Ba5Ca (P4/mmm) | HISS | volume per atom: 64.1 Å³ per atom
ZrRuCuZn (Pmmm) | r²SCAN+rVV10 | volume per atom: 14.9 Å³ per atom
Sc2YAlN4 (P3m1) | SCAN+rVV10 | volume per atom: 13.8 Å³ per atom
LaPtAsO6 (P312) | PBEsol | volume per atom: 12.9 Å³ per atom
magnesium oxide (MgO) (P4_2/mnm) | SCAN+rVV10 | volume per atom: 12.2 Å³ per atom [measured: MgO (Fm-3m): volume 9.28 Å³/atom (77 K, diffraction)]
CaVZnF6 (P312), (0001) biaxial strain, ε = +2.4% | HSE06 | volume per atom: 13.6 Å³ per atom
Cs5AgCl4 (I4/mmm), -0.8% uniaxial strain along [001] | PBEsol+D3(BJ) | volume per atom: 39.8 Å³ per atom
TaMoPt2Al4 (Pmmm) | vdW-DF2 | volume per atom: 16.6 Å³ per atom
SrZrO3 (R-3c) | vdW-DF3-opt1 | volume per atom: 13.8 Å³ per atom [measured: SrZrO3 (Pnma): volume 13.79 Å³/atom (diffraction)]
LuPd (Cmcm) | PET-MAD-S 1.6 (machine-learned potential) | volume per atom: 20.8 Å³ per atom [measured: LuPd (Pm-3m): volume 20.04 Å³/atom (diffraction)]
Sc3InBN5 (Imm2) | PBEsol | volume per atom: 11.2 Å³ per atom
HfTiTe6 (Pm) | rVV10 | volume per atom: 29.4 Å³ per atom
GeSe2O6 (P2_1/c) | SevenNet-l3i5 (machine-learned potential) | volume per atom: 14.9 Å³ per atom
WTiSe3Te (P3m1) | HSE06+D3(BJ) | volume per atom: 20.5 Å³ per atom
CdSiN2 (I-42d), (001) biaxial strain, ε = +2.4% | SOGGA | volume per atom: 11.8 Å³ per atom
NbTi2RuN4 (P3m1) | r²SCAN | volume per atom: 10.1 Å³ per atom